Calculated properties

Task: estimate the GAM result for titanium(II) selenide (space group Pnma) (biaxial ε_∥ = -2.4%, (001) plane).
Answer: reflectance at 589 nm 47.23 %, refractive index at 589 nm 2.901, extinction coefficient at 589 nm 2.602, refractive index at 193 nm 1.554 and extinction coefficient at 193 nm 2.408

Q: What does rVV10 give for C10H10Cl2CdN6O2 (space group P-1) (biaxial ε_∥ = +2.4%, (001) plane) (remark: doubtful)?
A: The mean electron mass is 3.84 m_e.

Task: estimate the HSE result for the Pt-Ru-Ni compound Pt3RuNi4 (space group Pmm2).
Answer: density of states within about 0.2 eV of the Fermi level 0.452 states/eV per atom, spin polarisation near the Fermi level -12.52 % and largest spin moment on one atom 1.235 μB

Task: estimate the r²SCAN result for CoGaGe (space group Pnma) (-0.75% biaxial strain in the (001) plane).
Answer: lattice constant a 7.711 Å, lattice constant b 3.949 Å, lattice constant c 5.615 Å, density 7.820 g/cm³, mean distance to the nearest neighbour 2.373 Å and shortest distance from Co to its first shell of neighbours 2.360 Å

Task: estimate the OFR2 result for the Pt-Pd-Co compound Pt2Pd2Co5 (space group C2/m).
Answer: density of states within about 0.2 eV of the Fermi level 0.908 states/eV per atom, spin polarisation near the Fermi level -66.03 % and largest spin moment on one atom 1.897 μB

Experiment gives CH4N2S (Pnma) at ambient pressure a volume of 11.27 Å³/atom (diffraction).
Task: estimate the LDA result for thiourea (CH4N2S) (space group Pnma) (at 4.5 GPa).
Answer: volume 7.9 Å³/atom

Task: estimate the r²SCAN result for yttrium indium aluminum arsenide (YIn2AlAs4) (space group I4/mmm).
Answer: volume 22.5 Å³/atom

Task: estimate the HSE result for potassium thallium oxide (KTlO) (space group C2/m) (+0.8% axial strain in the [100] direction).
Answer: theoretical smallest direct gap 2.567 eV

Task: estimate the PET-OMat-S (machine-learned potential) result for the Pt-Ni-Ag-Ru compound Pt2Ni2AgRu3 (space group P1).
Answer: shear modulus (Hill average) 92.20 GPa, Young's modulus (Hill average) 242.1 GPa, highest zone-centre vibration of the computed cell 253.4 cm⁻¹, energy relative to the I4mm order -29.61 meV/atom, Poisson's ratio (Hill average) 0.313 and longitudinal speed of sound in a polycrystal 4.980 km/s

Q: What does GGA-PBEsol give for the Pd-Cu-Ni-In compound Pd4CuNiIn6 (space group I4/mmm)?
A: The volume is 16.6 Å³/atom.

Experiment gives VFe (Pm-3m) a net moment of 0.41 μB/atom (roughly).
Q: What does LDA give for the V-Fe compound VFe (space group P4/mmm)?
A: The net moment is 0.73 μB/atom.

Task: estimate the SevenNet-l3i5 (machine-learned potential) result for barium lead scandium oxide (BaPbSc4O8) (space group Pm) (remark: without LO-TO splitting).
Answer: top optical phonon 694 cm-1

Task: estimate the r²SCAN result for NbMoCo3Al3 (space group Pmm2).
Answer: lattice constant a 2.899 Å, lattice constant b 4.370 Å, lattice constant c 8.640 Å, density 6.776 g/cm³ and mean distance to the nearest neighbour 2.509 Å

Q: What does rVV10 give for barium strontium thallium selenide (BaSrTl4Se4) (space group P2/m)?
A: The bulk modulus is 28 GPa.

Task: estimate the PET-OMAD-S+D3(BJ) (machine-learned potential) result for GeIBr2 (space group C2/m).
Answer: shear modulus (Hill average) 4.43 GPa, Young's modulus (Hill average) 11.67 GPa and Poisson's ratio (Hill average) 0.317

Q: What does GGA-PBEsol give for the Ta-Mo-W-Ru compound Ta6MoW4Ru (space group Imm2)?
A: The volume is 16.3 Å³/atom.

Q: What does r2SCAN+SOC give for VPd3 (space group Pm-3m) (+4.5% uniaxial strain along [001]) (remark: doubtful: the cells may be in different spin or electronic states, so their differences needn't come from the stated change)?
A: The net moment is 0.36 μB/atom.

Q: What does GGA-PBEsol give for Y2MnNi4As3 (space group P-4m2)?
A: The net moment is 0.35 μB/atom.

Task: estimate the r2SCAN+rVV10 result for silver molybdenum telluride (Ag2MoTe4) (space group I-42m).
Answer: mean electron mass 0.61 m_e

Q: What does SevenNet-0 (machine-learned potential) give for CaOF (space group C2/m)?
A: The bulk modulus is 68 GPa.

Task: estimate the PET-MAD-S 1.6 (machine-learned potential) result for FrLiHgTe2 (space group I-4m2).
Answer: lowest optical phonon at the zone centre (negative if imaginary) 34.76 cm⁻¹

Q: What does PBEsol+D3 give for As2S2Se (space group R3m) (+0.5% biaxial strain in the (0001) plane)?
A: The mean electron mass is 0.18 m_e.

Q: What does r2SCAN+D4 give for C14H18Au2Cl4N2 (space group C2/m) (biaxial ε_∥ = -0.75%, (001) plane)?
A: The theoretical band gap is 1.73 eV.

Q: What does HSE give for AgCa2SbS4 (space group Cmmm)?
A: The theoretical band gap is 0.90 eV.